First-principles data

| Compound | Symmetry | System | measured | Theory | Result |
|---|---|---|---|---|---|
| orthorhombic BCr2 | - | - | BCr2 (I4/mcm): volume = 9.67 Å³/atom (diffraction) | HSE06 | volume per atom 9.1 A^3/atom |
| Al2PSb | I-42d | -0.8% [100] uniaxial strain | - | MS1 | hole effective mass mh* harmonically averaged over directions 0.383 m0 |